Calculated properties

According to HSE06, yttrium platinum silicide (Y2Pt3Si) in #166 has a formation energy from the elements of -1.28 eV per atom.
According to SevenNet-0 (machine-learned potential), potassium silver rhodium fluoride (K2AgRhF6) in #225 has a V/N of 16.8 A^3/atom.
According to HSE06, intermetallic SrAg2GaSn in #107 (remark: without LO-TO splitting) has a maximum zone-center phonon frequency (no LO-TO splitting) of 174 cm-1.
At the PET-OMAD-S (machine-learned potential) level, ScInS2 in R3m (-1.2% biaxial strain in the (0001) plane) shows a strain energy of 1.920 meV atom⁻¹ and an average of the two in-plane principal stresses (tension taken as positive) of -1.220 GPa.
According to r2SCAN+D3(BJ), Cs2KYNb2O8 in #156 has a formation energy from the elements of -2.86 eV per atom.
At the LDA level, Ti2V2CN3 in #65 shows a V/N of 8.8 A^3/atom.
At the PBEsol level, Sc3Ga2Al2N7 in R-3m (on the lattice of Sc3In2Al2N7) shows a calculated bandgap of 0.47 eV.
At the r2SCAN level, BaN6 (barium azide) in #70 shows a min. optical phonon freq. at Γ (imag. as negative) of 48.98 cm-1.
According to LDA, scandium nickel gallium germanide (Sc3NiGa3Ge2) in #189 has a V/N of 15.9 A^3/atom.
At the r2SCAN level, intermetallic NbNi2 in #69 shows a density of states within about 0.4 eV of the Fermi energy of 0.539 states/eV per atom.
At the SevenNet-l3i5 (machine-learned potential) level, KClF2 in #166 (remark: without LO-TO splitting) shows a maximum zone-center phonon frequency (no LO-TO splitting) of 472 cm-1.
At the r2SCAN level, intermetallic La6Cu3Ni in #38 (+1% [010] uniaxial strain, lateral dimensions fixed) (remark: doubtful) shows a density of states within about 0.2 eV of the Fermi energy of 0.966 states/eV per atom.
At the PBEsol level, Ca2V2O7 in P-1 (+2% biaxial strain in the (001) plane, other dimensions held) shows a calculated bandgap of 2.79 eV. As measured, unstrained Ca2V2O7 (P-1) has a band gap of 2.67 eV (powder, UV-visible absorption edge).
At the HSE06 level, ruthenium nickel germanide (RuNiGe) in #129 shows a magnetic moment per atom of 0.61 Bohr magnetons per atom.
According to AM05, silver calcium chloride (Ag2CaCl4) in #12 (remark: doubtful: it includes the strain energy of another functional's geometry) has a formation energy from the elements of -1.20 eV per atom.
According to PBEsol, Mn3Ga2Al in Cmmm (+1.5% shear strain between [010] and [001]) has a density of states within about 0.2 eV of the Fermi energy of 0.497 states/eV per atom, an electron spin polarization in an energy window around E_F of -33.42 %, a maximum local spin moment of 2.432 μ_B, a strain energy of 1.044 meV atom⁻¹ and a shear stress τ of 1.743 GPa.
At the PET-OMAD-S (machine-learned potential) level, CuAgZnGeS4 in I-4 (+3.38% shear strain between [110] and [001]) (remark: without LO-TO splitting) shows a maximum zone-center phonon frequency (no LO-TO splitting) of 359 cm-1.
At the r2SCAN level, Ga5AlN5As in #156 shows a lattice parameter a of 3.288 Å, a lattice parameter c of 16.46 Å, a ρ of 5.609 g/cc and an average nearest-neighbor distance of 1.974 Å.
According to PBEsol, SnSi3CGe3 in #25 (remark: without LO-TO splitting) has a maximum zone-center phonon frequency (no LO-TO splitting) of 716 cm-1.
At the PBEsol+D3 level, Al2Ge in P63/mmc shows a V/N of 22.0 A^3/atom.
At the r2SCAN level, yttrium scandium indium nitride (Y3Sc2InN6) in #10 shows a V/N of 13.3 A^3/atom.
At the r2SCAN level, RbHg4P2Bi in #166 shows a V/N of 28.9 A^3/atom.
At the r2SCAN level, 2-manganese tetraphosphide in #2 (biaxial ε_∥ = +1%, (010) plane) (remark: without LO-TO splitting) shows a maximum zone-center phonon frequency (no LO-TO splitting) of 520 cm-1.
At the PET-MAD-S 1.6 (machine-learned potential) level, Pb4Cd2Se5Te in P-3m1 shows a bulk modulus K of 50 GPa.